Simulation summary

| formula | symmetry | case | functional | remark | result | observed |
|---|---|---|---|---|---|---|
| LaPd2In | P6_3/mmc | Pb on the In site, 1 in every 8 substituted | MACE-MPA-0 (machine-learned potential) | - | substitution energy E_sub 0.44 eV | - |
| β-GaAlO3 | - | (1 1 0)-oriented surface, d_slab = 8.7 Å | HSE06@PBE | - | theoretical minimum vertical band gap 4.408 eV | GaAlO3 (alloy, R-3c): band gap = 6.45 eV (film, XPS energy-loss onset) |
| Fe3Sn | Fm-3m | - | DFT (PBEsol) | - | incompressibility 172 GPa | - |
| MgCdSe2 | R-3m | (11-20)-oriented surface, d_slab = 5.9 Å | DFT (PBE) | doubtful: it includes the strain energy of another functional's geometry | surface formation energy 0.77 J m-2 | - |
| Ga2PSb | R3m | Cd on the Ga site (next to 1 P and 3 Sb), 25% Cd doping | DFT-LDA | - | DOS near EF (about ±0.4 eV) 0.173 states/eV per atom | - |
| gamma TiAl | - | B on the Al site, 6.25% B doping | DFT (r2SCAN) | - | cell parameter a 2.803 Å; unit-cell edge length c 4.001 Å; average bond length at the dopant site (12 nearest neighbors) 2.729 Å; per-atom volume change ΔV/V0 -2.203 % | - |
| Al4SeS3 | P3m1 | Cl on the Se site, 1 in every 4 substituted | PBE+D3(BJ) | doubtful: the moment doesn't fit the electron count, so bands are partly filled on this k-mesh | net spin magnetization integrated over the cell 0.757 Bohr magnetons; maximum local spin moment 0.033 Bohr magnetons | - |
| Fe3CoNi2 | C2/m | (0 1 0)-oriented surface, d_slab = 7.2 Å | DFT (PBEsol) | - | total magnetic moment per atom 1.90 μ_B/atom | - |
| Al5P3As2 | R3m | (11-20)-oriented surface, d_slab = 5.9 Å | DFT (PBE) | doubtful: it includes the strain energy of another functional's geometry | surface formation energy 0.88 J m-2 | - |
| Al2CS | P3m1 | - | MACE-MPA-0+D3(BJ) (machine-learned potential) | - | elastic stiffness coefficient c44 32.22 GPa; VRH Poisson's ratio 0.286; longitudinal wave velocity of the polycrystalline aggregate 8.258 km s⁻¹; polycrystalline transverse sound velocity 4.523 km s⁻¹; Debye temperature (elastic) 605.8 K | - |
| HfZr2TiO8 | P-42m | vanadium on the Zr site, 1 in every 4 substituted | DFT (PBEsol) | - | cell parameter a 4.987 Å; unit-cell edge length c 5.053 Å; average bond length at the dopant site (8 nearest neighbors) 2.160 Å; per-atom volume change ΔV/V0 -1.974 % | - |
| CuCrSe2 | R3m | (11-20)-oriented surface, d_slab = 5.5 Å | DFT (r2SCAN) | doubtful: it includes the strain energy of another functional's geometry | surface formation energy 0.61 J m-2 | - |